[LDA] ordered Sn₀.₂₅Si₀.₂₅Ge₀.₅ (R3m, No. 160), bismuth-on-tin substitution, under +3% of biaxial strain in the (0001) plane ({111} on the underlying cubic axes), 1 in 7: density of states N(E) averaged over approximately EF ± 0.4 eV = 0.144 states/eV per atom
[r2SCAN] ordered Zr₀.₅Ti₀.₅Si (Pmn2₁, No. 31): density of states N(E) averaged over approximately EF ± 0.4 eV = 0.329 states/eV per atom
[LDA] Pt2CuAl (P4/mmm), Ge substituting for Al, 1 in 8: density of states N(E) averaged over approximately EF ± 0.4 eV = 0.205 states/eV per atom
[PBEsol] ordered Ta₀.₈Nb₀.₂N (P6̄m2, No. 187), carbon-on-nitrogen substitution (site 2 of 3), 5% C (remark: doubtful): density of states N(E) averaged over approximately EF ± 0.4 eV = 0.135 states/eV per atom
[LDA] S₆TaTe₂W₃ (P3m1, No. 156) (remark: doubtful): density of states N(E) averaged over approximately EF ± 0.4 eV = 0.259 states/eV per atom
[r2SCAN] C₃Hf₄N (Pm3̄m, No. 221), titanium-on-hafnium substitution (next to 6 C), 1 in 16: density of states N(E) averaged over approximately EF ± 0.4 eV = 0.179 states/eV per atom
[r2SCAN] Al₄NiRu₃ (Im3̄m, No. 229) (remark: doubtful): density of states N(E) averaged over approximately EF ± 0.4 eV = 0.483 states/eV per atom
[RPBE] PtSeTe (P3m1, No. 156), antimony-on-platinum substitution, 1 in 9 (remark: doubtful): density of states N(E) averaged over approximately EF ± 0.4 eV = 0.347 states/eV per atom
[r2SCAN] Mg3CuO4 (Pm-3m), neutral Cu vacancy, 32-atom cell: density of states N(E) averaged over approximately EF ± 0.4 eV = 0.156 states/eV per atom
[PBE] AlCo₂Si₂ (P3̄m1, No. 164), nickel-on-aluminum substitution, 1 in 6: density of states N(E) averaged over approximately EF ± 0.4 eV = 0.436 states/eV per atom
[r2SCAN+SOC] ordered HfTa₁.₅Nb₀.₅C₃ (Pm, No. 6), neutral hafnium vacancy (site 2 of 2), 24-atom cell: density of states N(E) averaged over approximately EF ± 0.4 eV = 0.244 states/eV per atom
[LDA] ordered SbIn₀.₅Ga₀.₅Se₂Te (Cm, No. 8) (remark: doubtful): density of states N(E) averaged over approximately EF ± 0.4 eV = 0.265 states/eV per atom
[PBE] body-centered cubic vanadium metal: density of states N(E) averaged over approximately EF ± 0.4 eV = 1.632 states/eV per atom, polarization-averaged intraband plasma energy = 8.066 eV, orientation-averaged ρλ product = 3.503 10⁻¹⁶ Ω m²; vs measured: plasma energy = 4.9 eV (295 K, Drude fit)
[LAK] NbS₄Sn (P2/m, No. 10): density of states N(E) averaged over approximately EF ± 0.4 eV = 0.343 states/eV per atom
[PBEsol] Ti4NbRu5 (P4/m), Hf substituting for Ti, 1 in 12: density of states N(E) averaged over approximately EF ± 0.4 eV = 0.441 states/eV per atom
[PBEsol] half-Heusler MgCuSb (F-43m): density of states N(E) averaged over approximately EF ± 0.4 eV = 0.141 states/eV per atom
[optB88-vdW] MoS₆TaW, two-dimensional (2D) nanosheet: density of states N(E) averaged over approximately EF ± 0.4 eV = 0.301 states/eV per atom
[PBE] Ir₃Pt (Cmmm, No. 65), silver-on-platinum substitution, 1 in 8: density of states N(E) averaged over approximately EF ± 0.4 eV = 1.220 states/eV per atom
[PBEsol] NiSn₂Zn (P3̄m1, No. 164), silver-on-zinc substitution, under -2% of biaxial strain in the (0001) plane, 11.1% Ag: density of states N(E) averaged over approximately EF ± 0.4 eV = 0.385 states/eV per atom
[rev-vdW-DF2] CaPtSi₃ (I4mm, No. 107): density of states N(E) averaged over approximately EF ± 0.4 eV = 0.288 states/eV per atom
[rev-vdW-DF2] TiZrCN (R3m): density of states N(E) averaged over approximately EF ± 0.4 eV = 0.304 states/eV per atom
[vdW-DF2] 1T-TaS2 (P-3m1), Sc substituting for Ta, 11.1% Sc: density of states N(E) averaged over approximately EF ± 0.4 eV = 0.514 states/eV per atom
[WC] Pt3Au (Pm-3m): density of states N(E) averaged over approximately EF ± 0.4 eV = 1.050 states/eV per atom
[PBEsol] copper(II) aluminate spinel (remark: doubtful): density of states N(E) averaged over approximately EF ± 0.4 eV = 0.449 states/eV per atom, spin polarisation near the Fermi level = -76.06 %